Calculated properties

At the DFT-PBEsol level, monoclinic ordered Sc₀.₂₅Ga₀.₂₅In₀.₂₅Al₀.₂₅N (Pm) (superlattice with a 1 + 1 repeat) shows a reflectance at 589 nm of 21.78 %, a refractive index at 589 nm of 2.744, an extinction coefficient at 589 nm of 0.122, a refractive index at 193 nm of 2.050 and an extinction coefficient at 193 nm of 1.776.
At the DFT (LDA) level, tetragonal PdV₂ (P4/nmm) shows a reflectance at 589 nm of 60.79 %, a refractive index at 589 nm of 3.145, an extinction coefficient at 589 nm of 3.861, a refractive index at 193 nm of 0.866 and an extinction coefficient at 193 nm of 2.254.
At the DFT (r2SCAN) level, tetragonal PtPdZrGe₂ (I4̄m2) shows a reflectance at 589 nm of 50.86 %, a refractive index at 589 nm of 2.981, an extinction coefficient at 589 nm of 2.901, a refractive index at 193 nm of 1.865 and an extinction coefficient at 193 nm of 2.015.
According to DFT (r2SCAN), orthorhombic NiRhMo₂ (Pmmn) has a reflectance at 589 nm of 61.60 %, a refractive index at 589 nm of 4.313, an extinction coefficient at 589 nm of 4.086, a refractive index at 193 nm of 1.023 and an extinction coefficient at 193 nm of 2.732.
At the DFT-PBEsol level, tetragonal Zn₆PtNi (P4/mmm) (superlattice with a 1 + 1 repeat) shows a reflectance at 589 nm of 60.05 %, a refractive index at 589 nm of 3.274, an extinction coefficient at 589 nm of 3.810 and an extinction coefficient at 193 nm of 2.023.
According to DFT-PBEsol, trigonal ordered Hg₀.₇₅Zn₀.₂₅Se₀.₂₅S₀.₂₅Te₀.₅ (P3m1) (superlattice with a 2 + 2 repeat) has a reflectance at 589 nm of 33.07 %, a refractive index at 589 nm of 3.495, an extinction coefficient at 589 nm of 0.826, a refractive index at 193 nm of 1.625 and an extinction coefficient at 193 nm of 2.015.
At the DFT (r2SCAN) level, monoclinic Ti₄Cd₂SiC (P2/m) (superlattice with a 1 + 1 repeat) shows a reflectance at 589 nm of 52.47 %, a refractive index at 589 nm of 2.926, an extinction coefficient at 589 nm of 3.035, a refractive index at 193 nm of 1.163 and an extinction coefficient at 193 nm of 2.244.
According to DFT (r2SCAN), rhombohedral ordered KTa₀.₅Nb₀.₅O₃ (R3m) (superlattice with a 1 + 1 repeat) (remark: doubtful: two programs disagree under PBEsol) has a reflectance at 589 nm of 16.59 %, a refractive index at 193 nm of 1.053 and an extinction coefficient at 193 nm of 1.469. Experimentally, KTa0.5Nb0.5O3 (alloy) has a refractive index of 2.275 (film, at 488 nm).
At the DFT (r2SCAN) level, cubic GaCoMnMo (F4̄3m) (remark: doubtful) shows a reflectance at 589 nm of 50.61 %, a refractive index at 589 nm of 4.418, an extinction coefficient at 589 nm of 2.535, a refractive index at 193 nm of 1.410 and an extinction coefficient at 193 nm of 2.316.
According to DFT-PBEsol, tetragonal PdNb₂ (I4/mcm) has a reflectance at 589 nm of 64.55 %, a refractive index at 589 nm of 3.273, a refractive index at 193 nm of 1.156 and an extinction coefficient at 193 nm of 2.217.
According to WC, monoclinic BaSiGe (P2/m) (superlattice with a 1 + 1 repeat) has a reflectance at 589 nm of 45.72 %, a refractive index at 589 nm of 3.610, an extinction coefficient at 589 nm of 2.313, a refractive index at 193 nm of 0.701 and an extinction coefficient at 193 nm of 2.061.
At the DFT (LDA) level, tetragonal NiMnS₂ (P4̄m2) shows a reflectance at 589 nm of 42.05 %, a refractive index at 589 nm of 2.734, an extinction coefficient at 589 nm of 2.220, a refractive index at 193 nm of 1.710 and an extinction coefficient at 193 nm of 1.785.
According to LAK, tetragonal RhMn₃Ti₄ (P4/mmm) has a reflectance at 589 nm of 52.46 %, a refractive index at 589 nm of 4.520, an extinction coefficient at 589 nm of 2.749, a refractive index at 193 nm of 0.822 and an extinction coefficient at 193 nm of 2.591.
According to TPSS, orthorhombic Ti₃Si (Pmmn) has a reflectance at 589 nm of 56.59 %, a refractive index at 589 nm of 3.534, an extinction coefficient at 589 nm of 3.465, a refractive index at 193 nm of 1.662 and an extinction coefficient at 193 nm of 2.344.
At the LAK level, orthorhombic chromium mononitride (CrN) (Pnma) shows a reflectance at 589 nm of 54.93 %, a refractive index at 589 nm of 3.350, an extinction coefficient at 589 nm of 3.288, a refractive index at 193 nm of 2.585 and an extinction coefficient at 193 nm of 1.944. In the lab, CrN (Fm-3m) shows a refractive index of 1.6 (film, at 248 nm).
According to HSE06+BSE, trigonal Sr₂H₂O₂ClBr (P3m1) has a reflectance at 589 nm of 8.602 % and a refractive index at 589 nm of 1.830.
At the DFT-PBEsol level, tetragonal BaTiO3 (P4mm) shows a reflectance at 589 nm of 21.80 %, a refractive index at 589 nm of 2.752, an extinction coefficient at 589 nm of 0.012, a refractive index at 193 nm of 2.229 and an extinction coefficient at 193 nm of 0.700. In experiments on it, the refractive index is 2.365 (at 546 nm).
According to SCAN, orthorhombic Ti₃Sb (Cmcm) has a reflectance at 589 nm of 54.35 %, a refractive index at 589 nm of 2.930, an extinction coefficient at 589 nm of 3.198, a refractive index at 193 nm of 1.614 and an extinction coefficient at 193 nm of 2.417.
According to DFT (LDA), Ni3Sn (P63/mmc) has a reflectance at 589 nm of 60.02 %, a refractive index at 589 nm of 2.263, an extinction coefficient at 589 nm of 3.463, a refractive index at 193 nm of 1.700 and an extinction coefficient at 193 nm of 2.006.
At the DFT (r2SCAN) level, tetragonal ordered Cr₄In₀.₅Ga₀.₅ (P4/m) (superlattice with a 1 + 1 repeat) (remark: not the ground state; doubtful) shows a reflectance at 589 nm of 60.67 %, a refractive index at 589 nm of 4.936, a refractive index at 193 nm of 1.545 and an extinction coefficient at 193 nm of 2.110.
At the DFT-PBEsol level, orthorhombic WHfSi (Pnma) shows a reflectance at 589 nm of 49.10 %, a refractive index at 589 nm of 3.705 and a refractive index at 193 nm of 1.945.
According to rev-vdW-DF2, monoclinic PtMnSe₂S₂ (Cm) (superlattice with a 1 + 1 repeat) has a reflectance at 589 nm of 50.62 %, a refractive index at 589 nm of 3.706, an extinction coefficient at 589 nm of 2.805, a refractive index at 193 nm of 1.542 and an extinction coefficient at 193 nm of 1.356.
According to DFT (r2SCAN), tetragonal PbSnIr (P4/nmm) (superlattice with a 1 + 1 repeat) has a reflectance at 589 nm of 58.71 %, a refractive index at 589 nm of 2.906, an extinction coefficient at 589 nm of 3.591, a refractive index at 193 nm of 1.332 and an extinction coefficient at 193 nm of 2.272.
According to SOGGA, hexagonal IrGe (P6₃/mmc) has a reflectance at 589 nm of 64.74 %, a refractive index at 589 nm of 2.082, an extinction coefficient at 589 nm of 3.758, a refractive index at 193 nm of 2.263 and an extinction coefficient at 193 nm of 2.750.
According to DFT (LDA), orthorhombic NiMnSeS (Pmm2) (superlattice with a 1 + 1 repeat) has a reflectance at 589 nm of 41.50 %, a refractive index at 589 nm of 2.615, an extinction coefficient at 589 nm of 2.193, a refractive index at 193 nm of 1.599 and an extinction coefficient at 193 nm of 1.444.
At the DFT (r2SCAN) level, tetragonal stannous tungstate (SnWO₄) (I4₁md) (remark: doubtful: two programs disagree under PBEsol) shows a reflectance at 589 nm of 28.26 % and an extinction coefficient at 589 nm of 1.159.
At the SOGGA level, orthorhombic AgPdRhZr (Pmmm) shows a reflectance at 589 nm of 61.83 %, a refractive index at 589 nm of 6.035, an extinction coefficient at 589 nm of 3.708, a refractive index at 193 nm of 1.208 and an extinction coefficient at 193 nm of 2.022.
According to DFT-PBEsol, tetragonal PdVTa (P4mm) (superlattice with a 1 + 1 repeat) has a reflectance at 589 nm of 58.75 %, an extinction coefficient at 589 nm of 3.704, a refractive index at 193 nm of 1.186 and an extinction coefficient at 193 nm of 2.570.
At the DFT-PBEsol level, BaSrMg2Si2 (P4mm) shows a reflectance at 589 nm of 54.87 %, a refractive index at 589 nm of 4.370, an extinction coefficient at 589 nm of 3.146, a refractive index at 193 nm of 0.662 and an extinction coefficient at 193 nm of 1.781.
At the HSE06+BSE level, tetragonal perovskite lead titanium oxide shows a reflectance at 589 nm of 19.34 % and a refractive index at 589 nm of 2.570. When it is measured, the refractive index is 2.668 (ceramic, at 633 nm, 300 K, ellipsometry).
At the DFT-PBEsol level, trigonal Al₂InNP₂ (P3m1) shows a reflectance at 589 nm of 28.41 %, a refractive index at 589 nm of 3.254, an extinction coefficient at 589 nm of 0.292, a refractive index at 193 nm of 1.753 and an extinction coefficient at 193 nm of 2.642.
At the DFT-PBEsol level, tetragonal ZrCeS₄ (P4/nmm) (superlattice with a 2 + 2 repeat) shows a reflectance at 589 nm of 38.68 %, a refractive index at 589 nm of 2.797, an extinction coefficient at 589 nm of 1.957, a refractive index at 193 nm of 1.847 and an extinction coefficient at 193 nm of 1.881.